DFT results

SnC (space group P63mc) by PET-OMAD-S (machine-learned potential) -> enthalpy of formation 0.75 eV/atom
CdB2ZrO6 (space group R-3), -1% biaxial strain in the (0001) plane by MACE-MPA-0 (machine-learned potential) -> E(ε) − E(0) 1.834 meV/atom, average in-plane normal stress (+ tensile, − compressive) -2.577 GPa
barium strontium hafnium sulfide BaSrHf2S6 (space group P-6m2, #187) by DFT-LDA (remark: doubtful: it includes the strain energy of another functional's geometry) -> enthalpy of formation -1.85 eV/atom
tetragonal barium metatitanate, +1.5% isotropic strain within the (100) plane by CHGNet 0.3.0+D3(BJ) (machine-learned potential) -> average volume per atom 13.3 Å³ per atom [measured: unstrained BaTiO3 (P4mm): volume = 12.86 Å³/atom (diffraction)]
CoMgGeO4 (space group Imma, #74) by DFT-LDA (remark: doubtful: it includes the strain energy of another functional's geometry) -> enthalpy of formation -2.03 eV/atom
Sn2Ge3Te5 (space group Cm, #8), +1.6% isotropic strain within the (001) plane by DFT (PBE) -> a 14.77 angstrom, unit cell dimension b 4.402 angstrom, c lattice constant 10.63 angstrom, theoretical density 6.023 g/cm³, average nearest-neighbor distance 2.898 angstrom, shortest Ge nearest-neighbour distance 2.823 angstrom
Mn-Co-Pt compound MnCoPt (space group I4mm, #107), at the lattice parameters of MnCoNi by DFT (PBEsol) -> mean density of states in a window of roughly ±0.4 eV centred on E_F 0.970 states/eV per atom, maximum site-projected spin moment 1.684 μ_B
magnesium cadmium telluride MgCdTe2 (space group P3m1, #156), under 4 GPa pressure by DFT (PBEsol) -> volume change -8.197 %
ZrSeTe (space group P3m1, #156) by r2SCAN+rVV10 -> mean density of states in a window of roughly ±0.2 eV centred on E_F 0.153 states/eV per atom, average Fermi velocity 3.652 10⁵ m/s
cobalt ruthenium silicide Co3Ru2Si10 (space group I4/mmm, #139) by PET-OMat-S (machine-learned potential) -> average volume per atom 13.8 Å³ per atom
BVSi2 (space group R3m, #160), under 8 GPa pressure by DFT (PBEsol) -> mean density of states in a window of roughly ±0.2 eV centred on E_F 0.440 states/eV per atom, average Fermi velocity 4.742 10⁵ m/s
MoWN2Cl2 (space group P-6m2, #187), under 5 GPa pressure by r2SCAN+rVV10 -> mean density of states in a window of roughly ±0.2 eV centred on E_F 0.668 states/eV per atom
zirconium titanium silicide ZrTiSi2 (space group Pmn2_1, #31) by PET-OMat-S (machine-learned potential) -> average volume per atom 16.4 Å³ per atom
rock-salt HfN (space group Fm-3m) by DFT (PBE) -> average volume per atom 11.7 Å³ per atom [measured: volume = 11.53 Å³/atom (diffraction)]
NbSeTe (space group P-6m2) by DFT-LDA (remark: doubtful: it includes the strain energy of another functional's geometry) -> enthalpy of formation -0.66 eV/atom
CuPt-ordered GaInP2 (space group R3m, #160) by GFN1-xTB (tight binding) -> lowest optical-branch frequency at the BZ center (negative for an imaginary mode) 53.90 1/cm
Sr-Mn-Bi compound SrMnBi2 (space group P4/nmm, #129) by DFT (PBEsol) -> average volume per atom 28.4 Å³ per atom [measured: SrMnBi2 (I4/mmm): volume = 30.32 Å³/atom (diffraction)]
Zr3TaSi3Ge (space group Pmm2, #25) by PET-MAD-S 1.6 (machine-learned potential) (remark: without LO-TO splitting) -> ω_max(Γ) 358 1/cm
Mg2ZnO3 (space group P3m1), -1.6% biaxial strain in the (0001) plane by rigid-ion Morse (force field) -> E(ε) − E(0) 2.902 meV/atom, average in-plane normal stress (+ tensile, − compressive) -2.567 GPa
MgSnN2 (magnesium tin nitride) (space group P3m1, #156) by DFT (PBE) -> enthalpy of formation -0.22 eV/atom
Ni6GeSi5 (space group Pmm2, #25), -3.6% isotropic strain within the (001) plane by DFT (PBEsol) -> mean density of states in a window of roughly ±0.4 eV centred on E_F 0.269 states/eV per atom, average in-plane normal stress (+ tensile, − compressive) -11.82 GPa
barium strontium zirconium oxide BaSrZr2O6 (space group Fm-3m, #225) by SevenNet-0 (machine-learned potential) -> average volume per atom 15.1 Å³ per atom
TiSSe (space group P6_3mc, #186) by DFT (PBE) -> mean density of states in a window of roughly ±0.2 eV centred on E_F 0.269 states/eV per atom
tungsten molybdenum sulfide WMoS4, nanosheet, under an in-plane biaxial strain of +0.75% by DFT-LDA -> conduction band minimum below the vacuum level 4.29 eV
LaLuAl2O6 (space group I-42m) by r2SCAN meta-GGA -> calculated direct band gap 4.374 eV
half-Heusler CoZrAs by GW (G0W0@PBEsol) -> calculated direct band gap 2.050 eV
Ru-Co-Ni-Al compound RuCo5Ni2Al18 (space group Cm, #8) by DFT (PBE) -> enthalpy of formation -0.47 eV/atom
silver thallium selenide AgTlSe2 (space group I-42d, #122) by PET-OMat-S (machine-learned potential) -> elastic-constant Debye temperature T_D 149.7 K
NaLiSO4 (space group P63) by PBEsol+D3 -> calculated VBM–CBM gap 4.93 eV
sodium cobalt oxide Na3CoO3 (space group I-43m, #217), uniaxial strain ∥ [001]: -1.5% by SevenNet-l3i5 (machine-learned potential) -> average volume per atom 15.6 Å³ per atom [measured: unstrained Na3CoO3 (P-1): volume = 13.78 Å³/atom (diffraction)]
Fe (space group Fm-3m) by r2SCAN meta-GGA (remark: doubtful) -> C44 275.6 GPa, ν (Hill average) 0.251, longitudinal sound velocity v_l (polycrystalline) 7.831 km s⁻¹, shear sound speed (polycrystalline) 4.517 km s⁻¹, elastic-constant Debye temperature T_D 694.9 K [measured: Fe (Im-3m): Poisson's ratio = 0.28 (welded), longitudinal speed of sound = 5960 m/s (298 K, Armco iron), transverse speed of sound = 3240 m/s (298 K, Armco iron), Debye temperature = 470 K (compiled low-temperature limit)]
lanthanum manganese silicide LaMnSi2 (space group Cmcm, #63), under biaxial strain of +3.6% in the (100) plane, other dimensions fixed by DFT (PBE) (remark: doubtful) -> E(ε) − E(0) 32.32 meV/atom